## scandium arsenide [No. 225], on the lattice of ScSb
PBE results
density of states N(E) averaged over approximately EF ± 0.2 eV: 0.134 states/eV per atom
Hill shear modulus: 28.92 GPa
isotropic Young's modulus in the Voigt–Reuss–Hill (VRH) scheme: 66.51 GPa
elastic modulus C11: 58.72 GPa
elastic modulus C12: 18.10 GPa
elastic modulus C44: 36.66 GPa

## Hf5C2N3 [No. 139]
revTPSS results
remark: doubtful: it includes the strain energy of another functional's geometry
ΔEf: -1.60 eV/atom

## Hg4Se3Te [P3m1]
Stillinger-Weber (force field) results
lowest Γ-point phonon frequency excluding acoustic modes (imaginary reported as negative): 28.85 cm^-1

## RhNiAl2 [No. 123]
SevenNet-0 (machine-learned potential) results
atomic volume: 13.0 Å³ per atom

## NiNbO2F2 [C2/c]
PBE+U results
atomic volume: 13.3 Å³ per atom

## Ba2LaNbO6 [No. 225]
GW (G₀W₀@PBE) results
calculated Eg^dir: 4.369 eV

## ordered Nb0.5Ta0.5C [No. 123]
PBEsol results
remark: without LO-TO splitting
highest phonon wavenumber at q = 0 (without LO–TO splitting): 612 cm^-1

## t-hafnia
HSE06 results
calculated Eg^dir: 6.428 eV
lab value: HfO2 (phase not stated): smallest direct gap = 5.9 eV

## Zr2Fe3Ge [P63/mmc], -3.6% biaxial strain in the (0001) plane
LDA results
density of states N(E) averaged over approximately EF ± 0.4 eV: 0.782 states/eV per atom
spin polarisation in the vicinity of the Fermi level: -9.17 %
highest spin magnetic moment among all atomic sites: 1.325 μ_B
total energy per atom referenced to zero strain: 45.90 meV per atom
mean in-plane normal stress in the tension-positive convention: -15.51 GPa

## tantala [No. 59]
optB88-vdW results
total-energy difference E − E_I4/mmm: -192.0 meV per atom

## ordered Sn0.25Ge0.75O2 [No. 12], +1% uniaxial strain along [001]
RPBE results
effective mass of electrons: 0.24 mₑ

## BiSbSe3 [R3m]
PBE+D3(BJ) results
crystal density: 6.932 g/cm³
average nearest-neighbor distance: 2.865 Å
unit-cell parameter a: 4.085 Å
lattice parameter c: 28.23 Å
average distance from the Se site to its first coordination shell: 2.929 Å

## MgCu2SnTe4 [No. 82]
PBE results
atomic volume: 31.3 Å³ per atom

## B4N3P [No. 44]
PBEsol+D3(BJ) results
remark: doubtful
direction-averaged hole mass mh (harmonic mean): 0.432 mₑ

## ordered Co2Ge0.25Si0.75 [No. 44], at 4 GPa
GFN1-xTB (tight binding) results
atomic volume: 10.8 Å³ per atom

## GeP2Te4 [No. 119], at 4 GPa
LDA results
remark: doubtful
density of states N(E) averaged over approximately EF ± 0.2 eV: 0.526 states/eV per atom

## SbSe3 [P4/mmm], +5.4% shear strain between [001] and [100]
PBE results
density of states N(E) averaged over approximately EF ± 0.2 eV: 0.562 states/eV per atom

## NbWMo2 [No. 6]
PBEsol results
density of states N(E) averaged over approximately EF ± 0.2 eV: 0.434 states/eV per atom

## Mo3Ni2P [No. 227]
PBE results
atomic volume: 13.1 Å³ per atom

## Na2SnPbI6 [No. 123]
PBE0@PBE results
calculated energy band gap: 1.57 eV

## ordered W0.5Mo0.5O3, 2D slab
PW91 results
remark: doubtful
EA: 6.95 eV

## Hf2TiSe3Te3, 2D slab
PBE results
density of states N(E) averaged over approximately EF ± 0.2 eV: 0.246 states/eV per atom

## GeSi6C [No. 6]
MACE-MPA-0 (machine-learned potential) results
atomic volume: 17.9 Å³ per atom

## zirconium(IV) chloride [No. 13], at 3 GPa
PBE+D3(BJ) results
atomic volume: 23.6 Å³ per atom
lab value: ZrCl4 (P2/c) at ambient pressure: volume = 27.82 Å³/atom (diffraction)